Task: estimate the RPBE result for Cu4SiCO6 (space group C2) (at 4 gigapascals).
Answer: volume 14.0 Å³/atom

Q: What does PET-OMAD-S (machine-learned potential) give for VTaN2 (space group P-6)?
A: The volume is 10.2 Å³/atom.

Q: What does GGA-PBEsol give for NiPdGe2 (space group Pmn21) (uniaxial strain ∥ [001]: +2%)?
A: The volume is 14.6 Å³/atom.

Experiment gives Mo (Im-3m) a volume of 15.58 Å³/atom (diffraction).
Q: What does GGA-PBE give for Mo (space group Im-3m)?
A: The volume is 15.8 Å³/atom.

Task: estimate the GGA-PBE result for InNa2ClBr2 (space group P3m1).
Answer: volume 29.2 Å³/atom

Task: estimate the GFN1-xTB (tight binding) result for In4PAs2Sb (space group R3m).
Answer: volume 29.1 Å³/atom

Task: estimate the PET-OMat-S (machine-learned potential) result for Cd3S2Se (space group P3m1).
Answer: volume 27.4 Å³/atom

Task: estimate the GGA-PBEsol result for Al4SbPAs2 (space group Pm).
Answer: volume 23.8 Å³/atom

Experiment gives Mg (P63/mmc) a volume of 23.79 Å³/atom (diffraction).
Q: What does GGA-PBEsol give for Mg (space group Fm-3m)?
A: The volume is 22.6 Å³/atom.

Q: What does PBE+D3(BJ) give for Ga4TeSeS2 (space group P3m1) (-2% (0001) biaxial strain)?
A: The volume is 23.7 Å³/atom.

Experimentally, GaRu (Pm-3m) at ambient pressure has a volume of 13.64 Å³/atom (diffraction).
Task: estimate the CHGNet 0.3.0 (machine-learned potential) result for GaRu (space group P4/mmm) (at 3 gigapascals).
Answer: volume 13.7 Å³/atom

Q: What does GGA-PBEsol give for VTaSe5 (space group I4mm)?
A: The volume is 36.3 Å³/atom.

Q: What does PET-OMat-S (machine-learned potential) give for CoCuS2 (space group R-3m)?
A: The volume is 13.8 Å³/atom.

Q: What does GGA-PBEsol give for GeSb2Te4 (space group I-4m2)?
A: The volume is 30.7 Å³/atom.

Task: estimate the GGA-PBE result for FeOs2Tm2Si10 (space group P4/mbm).
Answer: volume 15.6 Å³/atom

Q: What does r²SCAN give for HfY2SiO7 (space group Cm)?
A: The volume is 14.5 Å³/atom.

Experiment gives YP (Fm-3m) a volume of 22.69 Å³/atom (diffraction).
Q: What does GGA-PBEsol give for YP (space group F-43m)?
A: The volume is 30.1 Å³/atom.

Task: estimate the GGA-PBEsol result for PdAgCu2 (space group P4/mmm) (+0.75% biaxial strain in the (001) plane).
Answer: volume 13.5 Å³/atom

Task: estimate the PBE+D3(BJ) result for CsIF2 (space group R-3m).
Answer: volume 27.8 Å³/atom

Task: estimate the Stillinger-Weber (force field) result for CdZn5S5Se (space group P3m1) (-2% biaxial strain in the (11-20) plane).
Answer: volume 20.7 Å³/atom

Task: estimate the GGA-PBE result for Co2AgAl3 (space group Cm) (at 3 GPa).
Answer: volume 13.3 Å³/atom

Task: estimate the r²SCAN result for InGa5As6 (space group P3m1) (-1% uniaxial strain along [0001]).
Answer: volume 23.5 Å³/atom

Task: estimate the MACE-MPA-0 (machine-learned potential) result for ordered KCl0.5Br0.5 (space group R-3m) (+0.5% (0001) biaxial strain).
Answer: volume 35.3 Å³/atom

As measured, unstrained BAs (F-43m) has a volume of 13.63 Å³/atom (diffraction).
Q: What does GFN1-xTB (tight binding) give for w-BAs (+1% (0001) biaxial strain)?
A: The volume is 13.3 Å³/atom.

In the lab, Te (P3121) shows a volume of 34.00 Å³/atom (diffraction).
Task: estimate the PBE+D3(BJ) result for trigonal Te.
Answer: volume 32.1 Å³/atom

Task: estimate the MEAM (force field) result for Ni2CoFe2 (space group I4mm) (uniaxial strain ∥ [001]: -3.6%).
Answer: volume 11.3 Å³/atom

Q: What does GGA-PBE give for WAgO3 (space group Pm-3m)?
A: The volume is 12.0 Å³/atom.

Task: estimate the r²SCAN result for ordered W0.5Mo0.5Pt (space group Pm) (uniaxial strain ∥ [001]: +1.5%).
Answer: volume 15.4 Å³/atom

Task: estimate the GGA-PBEsol result for TlBiSe2 (space group R-3m).
Answer: volume 28.8 Å³/atom

Experimentally, unstrained Sn4Ni3 (C2/m) has a volume of 17.86 Å³/atom (diffraction).
Task: estimate the PET-OMAD-S (machine-learned potential) result for Sn4Ni3 (space group C2/m) (+1% (001) biaxial strain).
Answer: volume 17.6 Å³/atom

Q: What does PET-OMat-S (machine-learned potential) give for Pt2Sn2S7Se (space group Cm)?
A: The volume is 23.3 Å³/atom.

Task: estimate the GGA-PBEsol result for Sn2In2O7 (space group C2/m) (at 6 gigapascals).
Answer: volume 13.9 Å³/atom